Computed values

## Hf3NdS6 in I41/amd, tetragonal
r²SCAN+rVV10 results
formation energy: -1.9 eV per atom

## 3R-MoTe2 in R3m, rhombohedral
r²SCAN+rVV10 results
formation energy: -0.3 eV per atom
expt.: MoTe2 (P21/m): formation enthalpy = -0.2902 eV/atom (powder, 298.15 K, quoted from O'Hare and Hope)

## Be2CuAg3Si2Se8 in P-4, tetragonal
DFT-r2SCAN results
formation energy: -0.5 eV per atom

## Be11Cd3Te14 in P-4m2, tetragonal
r²SCAN+rVV10 results
formation energy: -0.4 eV per atom